Computed values

Crystal; Space group; Theory; Mean atomic volume [Å3/atom]; observed
monoclinic Li4Ge5O12; C2/c; r²SCAN; 9.6; Li4Ge5O12 (P-1): volume 9.88 Å³/atom (diffraction)
monoclinic Na2Ta2O5F2; P21; r²SCAN; 12.7; -
tetragonal K2OsO2(OH)4; I4/mmm; r2SCAN+rVV10; 10.3; volume 11.30 Å³/atom (173 K, diffraction)
RbRh2Sb2; I4/mmm; r2SCAN+rVV10; 25.8; -
rhombohedral Ti2ReTc5; R-3m; r²SCAN; 14.6; -
RbTaB2O6; Cm; r²SCAN; 14.2; -
LaIrGa; I41md; r²SCAN; 22.5; -
cubic BaYIr4; F-43m; r²SCAN; 19.0; -
orthorhombic germanium monoselenide; -; r2SCAN+D4; 23.9; volume 22.91 Å³/atom (diffraction)
tetragonal BeP2O6 (beryllium metaphosphate); I-42m; r2SCAN+rVV10; 15.1; BeP2O6 (P21/c): volume 11.51 Å³/atom (diffraction)
hexagonal LuPb2; P6222; r²SCAN; 27.6; LuPb2 (I4/mmm): volume 30.03 Å³/atom (diffraction)
hexagonal ZrTcAs; P-62m; r²SCAN; 16.6; -